{"compound": "Cd₂Hg₂SSeTe₂", "space_group": "Cmm2", "method": "DFT-LDA", "volume [Å³ per atom]": 29.6}
{"compound": "Sc₃CdGa₂", "space_group": "P4/mmm", "method": "HSE06 hybrid DFT", "C33 [GPa]": 100.4, "C44 [GPa]": 76.30, "VRH Poisson's ratio": 0.265, "longitudinal wave velocity of the polycrystalline aggregate [km/s]": 5.043, "speed of sound (shear waves, polycrystal) [km/s]": 2.852, "θD^el [K]": 349.1}
{"compound": "MgHg₃S₂Se₂", "space_group": "R3̄m", "system": "on the lattice of MgPb3S2Se2", "method": "r2SCAN meta-GGA", "average nearest-neighbor distance [Å]": 2.930, "⟨dNN⟩ (Hg site, 6-fold coordination) [Å]": 2.995}
{"compound": "BaRuAs", "space_group": "P4/nmm", "system": "-2% biaxial strain in the (001) plane", "method": "WC", "remark": "doubtful: it relaxed to a cell whose proportions differ from the given one's by over 8%", "density of states within about 0.2 eV of the Fermi energy [states/eV per atom]": 0.763, "strain-induced change in total energy [meV per atom]": 6.986, "⟨σ∥⟩ (tension positive) [GPa]": -2.045}
{"compound": "IrPt₃", "space_group": "Pmmm", "method": "DFT-LDA", "calculated E_gap [eV]": 0.00}
{"compound": "Ge₂Si", "space_group": "I4₁/amd", "system": "+1% biaxial strain in the (110) plane", "method": "DFT (PBEsol)", "strain-induced change in total energy [meV per atom]": 1.857, "⟨σ∥⟩ (tension positive) [GPa]": 1.370}
{"compound": "Ba₂YAg₅S₆", "space_group": "C2/m", "method": "PET-MAD-S 1.6 (machine-learned potential)", "volume [Å³ per atom]": 23.4}
{"compound": "SiF₄", "space_group": "I4̄3m", "system": "at 6 GPa", "method": "PBEsol0", "calculated E_gap [eV]": 11.12}
{"compound": "MoFeIr₂", "space_group": "I4̄m2", "method": "DFT (PBEsol)", "remark": "without LO-TO splitting", "highest optical phonon frequency at Γ [1/cm]": 206}
{"compound": "PdCu4Sb", "space_group": "F-43m", "system": "+3.38% shear strain between [001] and [110]", "method": "DFT (PBEsol)", "lowest ω_opt(Γ) (< 0 if imaginary) [1/cm]": 25.74}
{"compound": "CsKH₂O₂", "space_group": "P1", "method": "DFT (PBEsol)", "remark": "doubtful: it relaxed to a cell whose proportions differ from the given one's by over 8%", "maximum phonon frequency at Γ (simulation cell) [1/cm]": 3281, "alloy formation enthalpy from the Cmc21 parent compounds KHO and CsHO [meV per atom]": 22.63}
{"compound": "Na₃In₂GaO₆", "space_group": "P3̄1m", "system": "-1% uniaxial strain along [0001]", "method": "HSE06 hybrid DFT", "calculated E_gap [eV]": 3.85}
{"compound": "TaAu5", "space_group": "P-62m", "method": "HSE06 hybrid DFT", "volume [Å³ per atom]": 17.3}
{"compound": "MoP", "space_group": "P-6m2", "system": "+1.5% biaxial strain in the (11-20) plane", "lab value": "unstrained MoP (P-6m2): band gap 0 eV (a metal, no gap)", "method": "r2SCAN meta-GGA", "calculated E_gap [eV]": 0.00}
{"compound": "CaWS4", "space_group": "I41/a", "method": "r2SCAN meta-GGA", "lowest ω_opt(Γ) (< 0 if imaginary) [1/cm]": 49.23}
{"compound": "LaBr2", "space_group": "R3m", "system": "+2.4% biaxial strain in the (0001) plane", "method": "HSE06+D3(BJ)", "calculated E_gap [eV]": 0.00}
{"compound": "MgZrNi₂", "space_group": "Amm2", "method": "vdW-DF-cx", "heat of formation [eV/atom]": -0.27}
{"compound": "SrMg₂Cu₂", "space_group": "I4/mmm", "method": "r2SCAN meta-GGA", "calculated E_gap [eV]": 0.00}
{"compound": "CaFeS₂O₈", "space_group": "C2/m", "method": "AM05+U+SOC", "remark": "doubtful", "electron effective mass [m_0]": 8.64}
{"compound": "Ba₂Y₂O₅", "space_group": "C2/m", "method": "r2SCAN meta-GGA", "⟨dNN⟩ (Y site, 5-fold coordination) [Å]": 2.300}
{"compound": "Sc₂In₃AlN₆", "space_group": "C2/m", "method": "r2SCAN+D3(BJ)", "calculated Eg^dir [eV]": 2.559}
{"compound": "NbRuMo₄", "space_group": "P3m1", "method": "BEEF-vdW", "density of states within about 0.2 eV of the Fermi energy [states/eV per atom]": 0.839}
{"compound": "CaCu₄Sb₂", "space_group": "R3̄m", "method": "DFT (PBEsol)", "heat of formation [eV/atom]": -0.25}
{"compound": "La₅YAu₄Ag₂", "space_group": "I4mm", "method": "HSEsol", "volume [Å³ per atom]": 25.9}